tetragonal Mo2Ru3 (I4/mmm, No. 139) by OFR2 => density of states within about 0.2 eV of the Fermi level 1.206 states/eV per atom
Ag2CuF4 (Cmce), -0.5% biaxial strain in the (001) plane by PBEsol (remark: doubtful) => electron effective mass 8.87 m_e
monoclinic PbZnSeTe (P2/m, No. 10) by PET-OMat-S (machine-learned potential) => volume 27.0 Å³/atom
trigonal Ti3S4Te2 (P3m1, No. 156) by rev-vdW-DF2 => density of states within about 0.2 eV of the Fermi level 0.417 states/eV per atom
ZnTe (P63/mmc), at 2 GPa by PBEsol => volume 26.8 Å³/atom [experimental value: ZnTe (F-43m) at ambient pressure: volume 28.08 Å³/atom (diffraction)]
rhombohedral NbS2 (R-3m, No. 166), ε = -3% along [11-20], all other strain components zero by r2SCAN+D3(BJ) => computed band gap 0.00 eV [experimental value: unstrained NbS2 (P63/mmc): band gap 0 eV (a metal, no gap)]
hexagonal CsVCl3 (P63/mmc, No. 194), (0001) plane strained biaxially by +1.5%, remaining dimensions unchanged by HSE06 (remark: doubtful: the run may have ended in a false, metastable or unconverged electronic or spin state) => largest spin moment on one atom 2.096 μB [experimental value: unstrained CsVCl3 (CsNiCl3 type, P63/mmc): ordered moment 1.9 μB (single crystal, for V, extrapolated to 0 K)]
Mg2MnN3 (P-1) by WC (remark: doubtful: the gap is so narrow that the bands may be crossed or inverted) => computed smallest direct gap 0.176 eV
rock-salt SrO (Fm-3m, No. 225), (110) plane strained biaxially by +3%, remaining dimensions unchanged by r2SCAN => computed band gap 3.70 eV [experimental value: unstrained SrO (Fm-3m): band gap 5.7 eV]
orthorhombic C3H3BrO2 (Cmc21, No. 36), pressurized to 4 GPa by HSE06+D3 => volume 10.2 Å³/atom [experimental value: C3H3BrO2 (Cmc21) at ambient pressure: volume 12.01 Å³/atom (100 K, diffraction)]
NaCuCoTeSe (P3m1) by PET-OMat-S (machine-learned potential) => volume 21.6 Å³/atom
rhombohedral KMoBr6 (R-3m, No. 166) by HSE06 (remark: doubtful: it relaxed to a cell whose proportions differ from the given one's by over 8%) => magnetic moment 0.12 μB/atom
BaFeRhO6 (P312) by r2SCAN (remark: doubtful) => lowest optical phonon at the zone centre (negative if imaginary) 89.55 cm⁻¹
trigonal Ca6SO2Br6 (P-31m, No. 162) by HSE06+D3(BJ) => bulk modulus 32 GPa
tetragonal Mn2B (I4/mcm, No. 140), uniaxially strained by +1.5% along [100] by PET-OMAD-S (machine-learned potential) => energy relative to the unstrained cell 2.333 meV/atom, uniaxial stress, positive in tension 5.808 GPa
monoclinic SnBr2I2 (C2/c, No. 15), pressurized to 1.5 GPa by rev-vdW-DF2 (remark: doubtful) => hole mass (harmonic mean over directions) 0.617 m_e